Simulation summary

According to HSE06+D3(BJ), C4H4N8 in P2_1/c, monoclinic (at p = 4 GPa) has a calculated E_gap of 3.1 eV.
At the GGA-PBEsol level, CoO6WY2 in R-3, rhombohedral (in the unit cell of Y2CoCrO6) (remark: doubtful) shows a DOS within ~0.2 eV of EF of 0.312 states/eV per atom and a DOS spin polarization near EF of 48.10 %.
According to GGA-PBEsol, willemite-II N4Si3 in I-43d, cubic (under biaxial strain of +1.5% in the (001) plane, other dimensions fixed) (remark: doubtful) has a conduction-band effective mass of 0.73 m_0. In experiments on N4Si3 (amorphous), the electron mass is 0.5 m_e (film, approximate value).
At the GGA-PBEsol level, CLaRu2Si2Y in Cm, monoclinic shows an enthalpy of formation of -0.8 eV atom⁻¹.
At the rVV10 level, CS2 in Cmce, orthorhombic shows a cell volume per atom of 25 Å^3/atom.
According to rSCAN, Co7In in Fm-3m, cubic (remark: doubtful) has a DOS within ~0.2 eV of EF of 0.838 states/eV per atom.
According to r2SCAN+D3(BJ), C12H9NOS2 in P2_1/c, monoclinic (at p = 2 GPa) has a calculated E_gap of 2.6 eV.
According to GGA-PBEsol, Fe2PdPt6 in C2/m has a DOS within ~0.2 eV of EF of 1.007 states/eV per atom, a DOS spin polarization near EF of -10.91 % and a largest atomic spin magnetic moment of 3.165 μB.
According to PET-MAD-S 1.6 (machine-learned potential), LaRu2Si in Cmcm, orthorhombic has an incompressibility of 129 GPa.
At the r2SCAN meta-GGA level, Ba2Bi2Zn in Cmc2_1, orthorhombic shows a cell volume per atom of 39 Å^3/atom. Experimentally, Ba2Bi2Zn (Ibam) has a volume of 36.96 Å³/atom (200 K, diffraction).
According to GW (G0W0@PBE), wurtzite ClLi has a calculated direct band gap of 8.804 eV. When ClLi (Fm-3m) is measured, the optical gap is 8.6 eV (lowest absorption peak).
According to N12, ordered Hg0.5Zn0.5S0.5Se0.5 in Cm, monoclinic (remark: doubtful: it includes the strain energy of another functional's geometry) has an enthalpy of formation of -0.4 eV atom⁻¹.
At the GW (G0W0@r2SCAN) level, C11H17NS3 in P1, triclinic shows a calculated E_gap of 5.8 eV.
According to GGA-PBEsol, Mn3Mo5 in P4/mmm, tetragonal has an enthalpy of formation of 0.1 eV atom⁻¹.
According to GGA-PBEsol, Co3Fe5Mn2 in P2/m, monoclinic (remark: doubtful) has a D_calc of 9.126 g/cc, a mean distance to the closest neighbouring atom of 2.412 Å, a lattice parameter along the a axis of 4.239 Å, a b of 2.437 Å, a c-axis length of 10.08 Å and a conventional unit-cell parameter β of 98.40 °.
At the GGA-PBEsol level, Cd2Pb2Se5Sn in P-1, triclinic (P-1-type order, 50% pairs of dissimilar atoms) shows an enthalpy of formation of -0.5 eV atom⁻¹.